First-principles data

As measured, Sn (Fd-3m) has a = 6.46 Å (α). α-tin (Fd-3m, cubic) was studied in vdW-DF2, where its lattice constant a equals 6.873 Å.

In the lab, Cu3Sn (Cmcm) shows a = 5.521, b = 47.781, c = 4.334 Å (293 K, diffraction, on the paper's own axes). Within HSE06, ε-Cu3Sn (Cmcm, orthorhombic) is found to have a lattice constant a of 5.397 Å, a lattice constant b of 48.746 Å and a lattice constant c of 4.371 Å.

In the lab, BaTi4O9 (Pmmn) shows a = 3.797, b = 14.532, c = 6.294 Å (X-ray powder diffraction, on the paper's own axes). BaTi4O9 (Pmmn) was studied in RPBE, where its lattice constant a equals 3.834 Å, its lattice constant b equals 14.804 Å and its lattice constant c equals 6.485 Å.

When NaAsSe2 (Pbca) is measured, a = 5.83, b = 24.27, c = 11.82 Å (diffraction, on the paper's own axes). Within B3LYP, δ-NaAsSe2 is found to have a lattice constant a of 6.005 Å, a lattice constant b of 25.510 Å and a lattice constant c of 12.308 Å.

As measured, EuMnO3 (Pnma) has a = 5.866, b = 7.448, c = 5.34 Å (diffraction, on the paper's own axes). Within LDA, EuMnO3 (Pnma) is found to have a lattice constant a of 5.267 Å, a lattice constant b of 7.438 Å and a lattice constant c of 5.272 Å.

When LuCo3 (R-3m) is measured, a = 4.955, c = 24.101 Å (PuNi3 type, X-ray diffraction). Within vdW-DF3-opt2, LuCo3 (R-3m, rhombohedral) is found to have a lattice constant a of 4.874 Å and a lattice constant c of 23.888 Å.

When SrCrO4 (P21/c) is measured, a = 7.065, b = 7.376, c = 6.741 Å (monazite-type, P21/n setting, powder XRD, on the paper's own axes). monazite-type strontium chromate was studied in PBE+D3, where its lattice constant a equals 6.756 Å, its lattice constant b equals 7.420 Å, its lattice constant c equals 8.621 Å and its cell angle β equals 126.52 degrees.

In experiments on Er3Al5O12 (Ia-3d), a = 11.98 Å (garnet). Er3Al5O12 (Ia-3d) was studied in r2SCAN0, where its lattice constant a equals 11.868 Å.

In experiments on CuAs2O4 (P42/mbc), a = 8.59, c = 5.57 Å (trippkeite, single crystal, X-ray diffraction). Within vdW-DF3-opt2, CuAs2O4 (copper(II) metaarsenite) (P42/mbc, tetragonal) is found to have a lattice constant a of 8.649 Å and a lattice constant c of 5.592 Å.

In experiments on La3Te4 (I-43d), a = 9.628 Å (diffraction). Th3P4-type La3Te4 was studied in BLYP, where its lattice constant a equals 9.946 Å.

When MoN (P63mc) is measured, a = 5.725, c = 5.608 Å (hexagonal, N superlattice). Within MS2, delta-molybdenum mononitride (P63mc, hexagonal) is found to have a lattice constant a of 5.712 Å and a lattice constant c of 5.631 Å.

Measurements on MnB2 (P6/mmm) find a = 3.007, c = 3.037 Å (diffraction). AlB2-type manganese diboride (P6/mmm, hexagonal) was studied in BEEF-vdW, where its lattice constant a equals 2.999 Å and its lattice constant c equals 2.979 Å.